Computed values

Cr$_2$GaC [P6$_3$/mmc] was studied in optB88-vdW, where its atomic volume equals 11.2 Å³/atom.
Ru2 Si2 U1 [I4/mmm, no. 139] was studied in DFT (PBE), where its atomic volume equals 16.5 Å³/atom. Experimentally, it has a volume of 16.40 Å³/atom (diffraction).
EuAuSb [P63/mmc] was studied in B3LYP, where its atomic volume equals 29.4 Å³/atom. Experimentally, it has a volume of 26.70 Å³/atom (diffraction).
Within r2SCAN meta-GGA, olivine Mg$_2$SiO$_4$ is found to have an atomic volume of 10.3 Å³/atom. When Mg2SiO4 (Pnma) is measured, the volume is 10.31 Å³/atom (77 K, diffraction).
HoIr2 [Fd-3m] was studied in HSE06 hybrid DFT, where its atomic volume equals 17.5 Å³/atom. In experiments on it, the volume is 17.60 Å³/atom (diffraction).
Within r2SCAN meta-GGA, Li$_2$In$_2$GeS$_6$ [Cc] is found to have an atomic volume of 23.1 Å³/atom. When it is measured, the volume is 22.29 Å³/atom (296 K, diffraction).
Within PBE+U, Cs$_2$W$_3$O$_9$(TeO$_3$) [P6$_3$] is found to have an atomic volume of 17.1 Å³/atom. In experiments on it, the volume is 16.03 Å³/atom (296 K, diffraction).
hcp Cd [P63/mmc] was studied in RPBE, where its atomic volume equals 24.3 Å³/atom. When Cd (P63/mmc) is measured, the volume is 21.59 Å³/atom (diffraction).